Simulation summary

## Mg2Ni2Si3 [C2/m, no. 12]
PBEsol results
average volume per atom: 14 Å³ per atom

## Ni5AgCu4In2 [Cm, no. 8]
HSE06 results
calculated electronic band gap: 0.0 eV

## Na2ZnMnCl6 [R3], on the lattice of Na2CdMnCl6
PBEsol+DMFT results
largest persistent d-electron local moment in the paramagnet: 4.867 Bohr magnetons
largest instantaneous d-shell magnetic moment: 4.880 Bohr magnetons

## LaTaN2O [P2_1/c, no. 14]
r2SCAN results
remark: doubtful: it includes the strain energy of another functional's geometry
E_f: -2.3 eV atom⁻¹

## CoPt3 [C2/m, no. 12], spins up-up-down
PBEsol results
mean density of states in a window of roughly ±0.4 eV centred on E_F: 1.326 states/eV per atom
spin polarization near E_F: -10.65 %
largest local spin magnetic moment μ_spin: 1.946 Bohr magnetons
energy relative to the state initialized with parallel spins: 55.48 meV per Co atom
experimental value: CoPt3 (Pm-3m): ordered moment = 1.64 μB (for Co, polarized neutron diffraction)

## Ti2CrIr2CuGa2 [P-4m2, no. 115], P-4m2 order with 33% unlike pairs
MACE-MPA-0 (machine-learned potential) results
average volume per atom: 14 Å³ per atom

## GaB3N4 [Imm2, no. 44], at 2 GPa
r²SCAN+D4 results
remark: doubtful
m_h* (harmonic average over directions): 0.737 m_e

## AlAsO4 [P2_1, no. 4]
r2SCAN results
energy relative to the C2221 ordering: 192.7 meV atom⁻¹

## Al5PtCo2 [I4/mmm, no. 139]
PET-OMat-S (machine-learned potential) results
elastic modulus C44: 59.11 GPa
ν (Hill average): 0.311
polycrystalline P-wave velocity: 5.737 km/s
transverse elastic wave velocity in the polycrystal: 3.002 km/s
Debye temperature derived from elastic moduli: 420.5 K

## Hf2PdZn [Fm-3m, no. 225]
rev-vdW-DF2 results
calculated electronic band gap: 0.0 eV

## PbPd6Bi [Cmmm, no. 65], P4/mmm order
PBEsol results
mean density of states in a window of roughly ±0.4 eV centred on E_F: 0.440 states/eV per atom

## C3H20N4Se10 [Fmm2]
rVV10 results
average volume per atom: 16 Å³ per atom

## Ti15Al6Bi2As [Fmmm, no. 69]
r2SCAN results
mean density of states in a window of roughly ±0.4 eV centred on E_F: 0.815 states/eV per atom

## Mn2B [I4/mcm, no. 140], -1.5% biaxial strain in the (001) plane
MACE-MPA-0 (machine-learned potential) results
E(ε) − E(0): 5.286 meV atom⁻¹
average in-plane stress (tensile positive): -6.558 GPa

## Hf4FeZn3 [P4/mmm, no. 123], spins ferromagnetic
HSE06 results
magnetization M: 0.0 Bohr magnetons per atom

## Si4CSn3 [Pmm2, no. 25], +2% biaxial strain in the (001) plane
r2SCAN results
mean density of states in a window of roughly ±0.2 eV centred on E_F: 0.122 states/eV per atom
E(ε) − E(0): 6.383 meV atom⁻¹
average in-plane stress (tensile positive): 2.285 GPa

## HgGaBr4 [P-1, no. 2]
rev-vdW-DF2 results
average volume per atom: 31 Å³ per atom

## CeCuCd [P-62m, no. 189]
HSE06 results
remark: doubtful: it includes the strain energy of another functional's geometry
E_f: -0.4 eV atom⁻¹

## Ga3Al2As2Sb3 [I-4m2, no. 119]
TASK results
m_h* (harmonic average over directions): 0.161 m_e

## Ni8As2P [C2/m, no. 12], +0.8% biaxial strain in the (001) plane
SOGGA results
calculated electronic band gap: 0.0 eV

## Nb2MnFeIr2Al2 [P-4m2, no. 115], -0.75% biaxial strain in the (001) plane
r2SCAN results
magnetization M: 0.1 Bohr magnetons per atom

## NbSe2 [P63/mmc]
r²SCAN+D3(BJ) results
average volume per atom: 22 Å³ per atom
experimental value: NbSe2 (P-6m2): volume = 21.56 Å³/atom (diffraction)

## MgHg3Te4 [Amm2, no. 38]
optB88-vdW results
remark: doubtful: it includes the strain energy of another functional's geometry
E_f: -0.3 eV atom⁻¹

## SmAgPb [P6_3mc, no. 186], +0.75% shear strain between [1-100] and [0001]
PBEsol results
remark: doubtful: the run may have ended in a false, metastable or unconverged electronic or spin state
mean density of states in a window of roughly ±0.2 eV centred on E_F: 3.610 states/eV per atom
spin polarization near E_F: 85.83 %

## bcc Fe
PET-OMat-S (machine-learned potential) results
average volume per atom: 11 Å³ per atom
experimental value: volume = 11.64 Å³/atom (10 K, diffraction)

## Nb2V3Ru3 [Cmmm]
r2SCAN results
mean density of states in a window of roughly ±0.2 eV centred on E_F: 0.783 states/eV per atom

## NbV5 [P-3m1, no. 164], +1% uniaxial strain along [0001]
PBEsol results
average volume per atom: 14 Å³ per atom

## Cr7Ga3 [C2/m]
PBEsol results
remark: doubtful
E_f: 0.1 eV atom⁻¹

## Mo2Ta2S5Te3 [P3m1, no. 156]
r²SCAN+rVV10 results
elastic modulus C44: 12.84 GPa
largest local spin magnetic moment μ_spin: 0.348 Bohr magnetons
ν (Hill average): 0.243

## WC-type NbN [P-6m2], +0.75% shear strain between [1-100] and [0001]
LDA results
mean density of states in a window of roughly ±0.2 eV centred on E_F: 0.129 states/eV per atom

## BSe [R-3m, no. 166], at 4 GPa
r²SCAN+D3(BJ) results
calculated direct gap E_g,dir: 3.003 eV

## FeBi2F8 [C2/m, no. 12], +1% biaxial strain in the (001) plane
PBEsol results
magnetization M: 0.4 Bohr magnetons per atom